Computed values

Q: What does r2SCAN+rVV10 give for Ta3Co2NiTe6 (P31m)?
A: The bulk modulus is 47 GPa.

Task: estimate the r2SCAN+rVV10 result for Ca3SiO (C2/c).
Answer: mean atomic volume 28 Å³/atom
As measured, Ca3SiO (Pnma) has a volume of 20.98 Å³/atom (diffraction).

Task: estimate the r2SCAN meta-GGA result for InMg2SbO6 (R3).
Answer: crystal density 5.65 g cm⁻³, E_compound − E_competing phases -3 meV atom⁻¹ and cohesive energy per atom 4.79 eV atom⁻¹
In the lab, InMg2SbO6 (rhombohedral Mg3TeO6 type, R-3) shows a density of 5.43 g/cm³ (X-ray density).

Q: What does r2SCAN meta-GGA give for Ga2Al4CrV4SiO24 (P1)?
A: The formation energy from the elements is -2.6 eV atom⁻¹.

Task: estimate the the study of doping limits (r2SCAN, against HSE06's band edges) result for Al3O3N (R-3m).
Answer: n-type pinning energy below the CBM 1.34 eV and p-type doping limit relative to the valence band maximum 2.91 eV

Q: What does a fit to the RPA's screening (on r2SCAN's bands) give for A-type La2O3?
A: The screening parameter is 1.41 Å⁻¹.

Task: estimate the DD-RSH-CAM with spin-orbit coupling result for Zn5Te4Se (P3m1).
Answer: calculated difference between the lowest direct and fundamental band gaps (E_dir − Eg) in DD-RSH-CAM 0.00 eV

Q: What does HSE06 hybrid DFT give for scheelite-type MoCaO4?
A: The formation energy from the elements is -2.5 eV atom⁻¹.
Experimentally, it has a formation enthalpy of -1546 kJ/mol (tetragonal, 298 K).

Task: estimate the the study of adsorption in HSE06 (starting from r2SCAN's structures) result for the Ag5F(0001) surface (P-3m1).
Answer: CO adsorption energy (HSE06) -0.44 eV

Q: What does HSE06 hybrid DFT give for HfRu2Ge (Fm-3m)?
A: The formation energy from the elements is -0.9 eV atom⁻¹.

Q: What does HSE06 hybrid DFT give for NbNa3Se4 (P-421c)?
A: The calculated direct band gap is 2.03 eV.

Q: What does DFT (PBEsol) give for the AlOs4TaTiSc(112) surface (P4/mmm)?
A: The surface energy is 2.9 J/m2.

Task: estimate the HSE06 hybrid DFT result for TiAl8Li8O18 (C2/m).
Answer: calculated band-gap energy 5.1 eV

Task: estimate the HSE06 hybrid DFT result for Al6Ag2AsP3S4 (P2/m).
Answer: calculated band-gap energy 2.9 eV

Q: What does r2SCAN+U ΔSCF, scaled to measurement give for Al2SrS4 (Fddd)?
A: The predicted lowest Ce³⁺ 4f → 5d excitation energy is 3.10 eV.

Task: estimate the r2SCAN meta-GGA result for TaZr8NaC8Sb2 (R-3m).
Answer: magnetic moment 0.0 μ_B/atom

Q: What does r2SCAN+rVV10 give for the (110) surface of PtTiS4 (P4122)?
A: The surface energy is 0.7 J/m2.

Q: What does r2SCAN meta-GGA give for dilute-limit Cu incorporation in PaB2C (I41/amd)?
A: The dilute heat of solution of Cu is 1.25 eV, the Cu solution enthalpy at saturation is 1.25 eV, the change in crystal volume on incorporating a single copper impurity is 7.8 Å³ and the ΔH_sol(saturation) − ΔH_sol(elemental reference) is 0.00 eV.

Task: estimate the HSE06 hybrid DFT result for Al2Ca2SiO7 (Cc).
Answer: calculated band-gap energy 5.6 eV
As measured, Al2Ca2SiO7 (tetragonal, P-421m) has an optical gap of 5.74 eV (powder, host absorption edge, undoped, diffuse reflectance).

Q: What does HSE06 hybrid DFT give for B5O6Cl3 (R-3c)?
A: The formation energy from the elements is -2.0 eV atom⁻¹.

Q: What does r2SCAN meta-GGA give for monoclinic ZrO2?
A: The crystal density is 5.78 g cm⁻³, the E_compound − E_competing phases is -365 meV atom⁻¹ and the cohesive energy per atom is 7.52 eV atom⁻¹.
As measured, ZrO2 (P21/c) has a density of 5.89 g/cm³ (baddeleyite) and a cohesive energy of 7.562 eV per atom (monoclinic, 0 K).

Q: What does r2SCAN meta-GGA give for rhombohedral perovskite NbKO3?
A: The formation energy from the elements is -2.8 eV atom⁻¹.
Measurements on NbKO3 (orthorhombic perovskite, Amm2) find a formation enthalpy of -1336 kJ/mol (powder, 298 K, oxide melt solution calorimetry with thermochemical cycle).

Q: What does HSE06 hybrid DFT give for TaZrAlSr3O9 (P3m1)?
A: The calculated band-gap energy is 4.9 eV.

Task: estimate the r2SCAN+rVV10 result for BiOCl (R-3m).
Answer: mean atomic volume 21 Å³/atom
In the lab, BiOCl (P4/nmm) shows a volume of 18.52 Å³/atom (diffraction).